cubic ScRu₂Sb [Fm-3m, No. 225] was studied in r2SCAN, where its E_f equals -0.66 eV/atom.
Within r²SCAN+rVV10, vacancy-ordered double perovskite Rb₂PdBr₆ is found to have a volume of 30.4 Å³ per atom. In experiments on Rb2PdBr6 (Fm-3m), the volume is 27.94 Å³/atom (diffraction).
Within GW (G0W0 from r²SCAN), monoclinic Na₅H(OH)₄ [C2, No. 5] is found to have a calculated E_gap of 7.17 eV.
Within r²SCAN+D4, orthorhombic AcCuOS [Cmme, No. 67] is found to have a volume of 19.3 Å³ per atom.
tetragonal TiRuRhIn [P4/mmm, No. 123] was studied in r2SCAN, where its calculated E_gap equals 0.00 eV.
Within r2SCAN, rhombohedral La₂CF [R-3m, No. 166] is found to have a magnetic moment per atom of 0.00 μB/atom.
Within r²SCAN+rVV10, tetragonal Ba₃MoO₃N₂ [I4cm, No. 108] is found to have an E_f of -2.18 eV/atom.
hexagonal K₂SiH₆ [P6₃mc, No. 186] was studied in r2SCAN, where its E_f equals -0.24 eV/atom.
orthorhombic K₂CoH₅ [Immm, No. 71] was studied in r2SCAN, where its calculated smallest direct band-gap energy E_g,dir equals 1.04 eV.
rhombohedral UTeO₆ [R-3, No. 148] was studied in r2SCAN, where its calculated smallest direct band-gap energy E_g,dir equals 2.02 eV.
Within r2SCAN, orthorhombic MoRuGe [Pnma, No. 62] (spin-paired calculation) is found to have an E_f of -0.07 eV/atom.
orthorhombic PbO was studied in r²SCAN+rVV10, where its static dielectric constant ε_0 equals 75.1. As measured, it has a static permittivity of 25.9 (β-PbO massicot, orthorhombic).